First-principles data

Q: What does PBEsol give for cesium manganese chloride (R-3m) (ε_[1-100] = -1.5%, uniaxial) (remark: not the ground state)?
A: The calculated band gap is 0.99 eV.

Q: What does PBEsol give for Cd3HgS3Se (P3m1) (keeping the HgZn3S3Se lattice)?
A: The calculated band gap is 0.57 eV.

Task: estimate the PBE result for Ag5PBr2 (R-3m).
Answer: calculated band gap 0.00 eV

Task: estimate the PBE0 result for SnMg2SiO6 (R3).
Answer: calculated band gap 5.84 eV

Q: What does LDA give for W2MoReSe8 (P3m1) (at 8 GPa)?
A: The calculated band gap is 0.00 eV.

Experimentally, unstrained ZrSiO4 (I41/amd) has a band gap of 7.1 eV (estimate from synchrotron-excited luminescence spectra).
Q: What does GW (G₀W₀@PBE) give for zirconium silicate (Cmmm) (keeping the TiSiO4 lattice)?
A: The calculated band gap is 3.08 eV.

In experiments on CdTe (P63mc), the band gap is 1.47 eV (film, UV-Vis absorption).
Q: What does HSE06 give for wurtzite CdTe (P63mc)?
A: The calculated band gap is 1.17 eV.

When AlGaO3 (alloy, R-3c) is measured, the band gap is 6.45 eV (film, XPS energy-loss onset).
Task: estimate the HSE06@PBE result for AlGaO3 (R3c).
Answer: calculated band gap 5.68 eV

Task: estimate the LDA result for MgGeSi2O7 (C2).
Answer: calculated band gap 3.59 eV

Q: What does vdW-DF give for TaWSe3Te (P3m1)?
A: The calculated band gap is 0.00 eV.

Task: estimate the HSE06@PBE result for Sn2PbBaO6 (P4/mmm) (ε_[110] = -3%, uniaxial).
Answer: calculated band gap 2.48 eV

Task: estimate the PBEsol result for Mg5S2Se2Te (I4mm).
Answer: calculated band gap 1.26 eV

Task: estimate the PBE result for vacancy-ordered double perovskite potassium hexabromostannate (Fm-3m) (+1.5% (001) biaxial strain).
Answer: calculated band gap 1.12 eV

As measured, unstrained Al2S3 (P61) has a band gap of 4.1 eV.
Q: What does LDA give for aluminum sulfide (Cc) (keeping the Ga2S3 lattice)?
A: The calculated band gap is 2.67 eV.

Q: What does PBEsol give for ScGa2B3N6 (Cm)?
A: The calculated band gap is 2.43 eV.

Q: What does HSE06@PBE give for Sn3GeO8 (Immm)?
A: The calculated band gap is 2.33 eV.

Task: estimate the HSEsol result for Ge2Sc2Te5 (P-3m1) ((0001) in-plane biaxial strain of +2.4%, no out-of-plane cell relaxation).
Answer: calculated band gap 1.19 eV

Task: estimate the PBE result for Pb3SnGe4 (Pmm2).
Answer: calculated band gap 0.00 eV

Q: What does PBE give for Ta2LiKO6 (R3)?
A: The calculated band gap is 2.96 eV.

Q: What does HSE06@PBE give for AlBN2 (Pmma)?
A: The calculated band gap is 3.52 eV.

Task: estimate the r²SCAN result for Zr2Hf2C3N (R-3m) (-1% (0001) biaxial strain).
Answer: calculated band gap 0.00 eV

Task: estimate the LDA result for Ni4Re (I4/m).
Answer: calculated band gap 0.00 eV

Q: What does GLLB-SC give for TiSiC2 (P63mc) (ε_[1-100] = -4.5%, uniaxial)?
A: The calculated band gap is 1.64 eV.

In the lab, unstrained Ru3LaSi2 (phase not stated) shows a band gap of 0 eV (a metal, no gap).
Task: estimate the r²SCAN result for Ru3LaSi2 (P6/mmm) (+2% (10-10) biaxial strain).
Answer: calculated band gap 0.00 eV

Task: estimate the HSE06@PBE result for LiNa3S4 (P-6m2) (ε_[0001] = -3%, uniaxial).
Answer: calculated band gap 2.37 eV

Task: estimate the PW91 result for Hf3BaO6 (P4/mmm).
Answer: calculated band gap 0.00 eV

Task: estimate the PW91 result for Al2PAs (P3m1) (ε_[0001] = -2%, uniaxial).
Answer: calculated band gap 1.66 eV

Q: What does WC give for ZrPb3O5 (I4/mcm) (keeping the Pb3TiO5 lattice)?
A: The calculated band gap is 1.80 eV.

Task: estimate the r2SCAN+rVV10 result for SnPdAuAg (Pm) (keeping the AgCuPdSn lattice).
Answer: calculated band gap 0.00 eV

In the lab, SnIn (phase not stated) shows a band gap of 0 eV (a metal, no gap).
Q: What does r²SCAN give for SnIn (Cmme)?
A: The calculated band gap is 0.00 eV.

Q: What does PBE0 give for Hf2LaNaO6 (P4/mmm) (P = 12 GPa)?
A: The calculated band gap is 6.02 eV.

As measured, Ga2PAs (alloy, F-43m) has a band gap of 2.0 eV (300 K).
Task: estimate the HSE06@PBE result for Ga2PAs (Cm).
Answer: calculated band gap 1.97 eV